Simulation summary

Within GGA-PBEsol, NbV2RuN4 [P3m1] is found to have a density of 7.865 g/cm³, a mean distance to the nearest neighbour of 2.092 Å, a lattice constant a of 2.826 Å, a lattice constant c of 10.74 Å and a mean distance from the V site to its 6 nearest neighbours of 2.070 Å.

Within r²SCAN, Ag2CdZr [I-4m2] is found to have a density of 9.182 g/cm³, a mean distance to the nearest neighbour of 2.910 Å, a lattice constant a of 4.752 Å, a lattice constant c of 6.718 Å and a mean distance from the Cd site to its 12 nearest neighbours of 3.060 Å.

Sn3TaSe6Te2 [P2/m] was studied in r2SCAN+rVV10, where its density equals 6.414 g/cm³, its mean distance to the nearest neighbour equals 2.692 Å, its lattice constant a equals 6.814 Å, its lattice constant b equals 3.784 Å, its lattice constant c equals 12.71 Å and its β of the conventional cell equals 90.21 °.

Within r²SCAN, double perovskite Ba2YSbO6 [Fm-3m] is found to have a density of 6.436 g/cm³, a mean distance to the nearest neighbour of 2.213 Å, a lattice constant a of 8.434 Å and a mean distance from the Y site to its 6 nearest neighbours of 2.226 Å. When it is measured, a = 8.403 Å.

Within r²SCAN, CdHg3SSe3 [Pm] is found to have a density of 7.161 g/cm³, a mean distance to the nearest neighbour of 2.614 Å, a lattice constant a of 7.057 Å, a lattice constant b of 4.316 Å, a lattice constant c of 7.486 Å and a β of the conventional cell of 90.03 °.

BiZn3Ca3As2H3 [R3] was studied in r²SCAN, where its density equals 5.147 g/cm³, its mean distance to the nearest neighbour equals 2.073 Å, its lattice constant a equals 7.274 Å, its lattice constant c equals 14.32 Å and its mean distance from the As site to its 3 nearest neighbours equals 2.454 Å.

NiCoRh2 [C2/m] was studied in r²SCAN, where its density equals 10.69 g/cm³, its mean distance to the nearest neighbour equals 2.577 Å, its lattice constant a equals 8.504 Å, its lattice constant b equals 2.621 Å, its lattice constant c equals 4.577 Å and its β of the conventional cell equals 99.97 °.

GaNiY [P-6m2] was studied in r²SCAN, where its density equals 6.464 g/cm³, its mean distance to the nearest neighbour equals 2.628 Å, its lattice constant a equals 4.197 Å, its lattice constant c equals 3.659 Å and its mean distance from the Y site to its 12 nearest neighbours equals 3.036 Å.

Au2LiSbS4 [I-4] was studied in r²SCAN, where its density equals 5.904 g/cm³, its mean distance to the nearest neighbour equals 2.428 Å, its lattice constant a equals 5.669 Å and its lattice constant c equals 11.39 Å.

Within r²SCAN, SnV3C2 [P63/mmc] is found to have a density of 6.916 g/cm³, a mean distance to the nearest neighbour of 2.169 Å, a lattice constant a of 3.020 Å, a lattice constant c of 17.96 Å and a mean distance from the Sn site to its 12 nearest neighbours of 2.947 Å.

Within GGA-PBEsol, CuNa2RbO2 [I4/mmm] is found to have a density of 3.730 g/cm³, a mean distance to the nearest neighbour of 2.179 Å, a lattice constant a of 4.616 Å and a mean distance from the Rb site to its 22 nearest neighbours of 3.418 Å.

Al5CoLa [P4/mmm] was studied in r²SCAN, where its density equals 4.277 g/cm³, its mean distance to the nearest neighbour equals 2.645 Å, its lattice constant a equals 4.278 Å, its lattice constant c equals 7.057 Å and its mean distance from the La site to its 12 nearest neighbours equals 3.077 Å.